Calculated properties

compound, space group, case, experiment, theory, remark, result
matlockite-type BaFCl, P4/nmm, "neutral Ba interstitial, 24-atom cell", -, GGA-PBE, doubtful: the result may have an error that comes from the set-up or the analysis, maximum host-atom displacement 2.444 Å
CdCl2, "R-3m, rhombohedral", "nanosheet, 3 layers", -, HSE06@PBE, -, CBM depth below vacuum 3.9 eV
Al3Ga2As2Sb3, "Cm, monoclinic", "(010) surface plane, 4.3 Å film", -, PW91, -, E_vac − E_VBM 5.1 eV
Pb3S2Se, I4/mmm, "(110) surface, 6.1 Å film", -, GGA-PBE, -, average nearest-neighbor distance ⟨dNN⟩ 2.758 Å; slab thickness d between the centres of the outermost atoms 2.990 Å; smallest interatomic separation 2.706 Å
PaPt3, P63/mmc, "(0001) surface, 5.0 Å film", -, GGA-PBEsol, -, workfunction 4.7 eV
ZrTiNbN3, Imm2, -, -, BLYP, -, mean density of states in a window of roughly ±0.4 eV centred on EF 0.413 states/eV per atom
GeSi7, "Amm2, orthorhombic", "neutral vacancy on the silicon sublattice (site 1 of 5), 32-atom cell", -, GGA-PBE, -, mean radial displacement of the defect's first coordination shell (positive outward) -0.145 Å; maximum host-atom displacement 0.402 Å
Ti2GeSi3, C2, -, -, GGA-PBE, -, mean density of states in a window of roughly ±0.2 eV centred on EF 0.355 states/eV per atom
TaNb2CN2, "Amm2, orthorhombic", -, -, GGA-PBEsol, -, average volume per atom 11 Å3/atom
FeB-type TiSi, "Pnma, orthorhombic", "(001) surface plane, 7.4 Å film", -, GGA-PBEsol, -, average nearest-neighbor distance ⟨dNN⟩ 2.442 Å; slab thickness d between the centres of the outermost atoms 6.571 Å; smallest interatomic separation 2.355 Å
Sn2GeSeTe2, "P3m1, trigonal", "(11-20) surface plane, 8.5 Å film", -, LDA, -, CBM depth below vacuum 4.3 eV
GeSiN2O, P21, -, -, HSE06@PBE, -, calculated widest band gap in the vicinity of the Fermi level 5.372 eV; calculated highest occupied to lowest unoccupied eigenvalue gap 5.372 eV
Zn4Se2TeS, "I-42m, tetragonal", "(100) surface plane, 14.2 Å film", -, r2SCAN+rVV10, -, calculated smallest direct gap 1.149 eV
rock-salt HfN, -, -, formation enthalpy -369.2 kJ/mol (298.15 K), GGA-PBE, -, ΔEf -1.7 eV atom⁻¹
Bi2O2Se, "I4/mmm, tetragonal", "neutral vacancy on the selenium sublattice, 25-atom cell", -, GGA-PBE, -, calculated widest band gap in the vicinity of the Fermi level 0.448 eV; calculated highest occupied to lowest unoccupied eigenvalue gap 0.000 eV
MnFe3, Cmmm, "(010) surface, 3.9 Å film", -, GGA-PBEsol, doubtful, mean density of states in a window of roughly ±0.2 eV centred on EF 0.995 states/eV per atom; spin polarisation in the vicinity of the Fermi level -10.13 %; largest local spin magnetic moment μ_spin 2.509 μ_B
cubic perovskite CdCsF3, -, -, "shear modulus 28.5 GPa (single crystal), C11 107.8 GPa (elastic wave velocities), C12 40.5 GPa (elastic wave velocities), C44 25 GPa (elastic wave velocities)", GGA-PBE, -, Hill shear modulus 23.98 GPa; aggregate Young's modulus Y (VRH) 62.66 GPa; elastic modulus C11 92.80 GPa; elastic modulus C12 34.66 GPa; elastic modulus C44 21.07 GPa
zinc-blende GaN, F-43m, "(110) surface, 6.4 Å film", GaN (P63mc): ionisation energy 7.5 eV (p-type; sum of electron affinity and band gap), HSE06@PBE, -, E_vac − E_VBM 6.6 eV
SnSSe, -, nanosheet, -, HSE03, doubtful, CBM depth below vacuum 5.3 eV
MgPbCSe, R3m, "neutral Se-on-C antisite, 28-atom cell", -, GGA-PBEsol, -, mean radial displacement of the defect's first coordination shell (positive outward) 0.328 Å; maximum host-atom displacement 0.403 Å
tetragonal ZrO2, -, "(100) surface plane, 7.2 Å film", "bulk ZrO2 (tetragonal, P42/nmc): band gap 5.8 eV", HSE, -, calculated electronic band gap 5.1 eV
VTaO5, "P21/m, monoclinic", "(010) surface plane, 3.7 Å film", -, GGA-PBEsol, -, specific surface energy 0.5 J/m²
ThFe2, Fd-3m, -, -, GGA-PBEsol, -, mean density of states in a window of roughly ±0.4 eV centred on EF 1.305 states/eV per atom; spin polarisation in the vicinity of the Fermi level -47.35 %; largest local spin magnetic moment μ_spin 1.663 μ_B
Cu2NF, "P-4m2, tetragonal", "carbon at the nitrogen position, 25% C", -, PBE+D3(BJ), -, mean density of states in a window of roughly ±0.4 eV centred on EF 0.334 states/eV per atom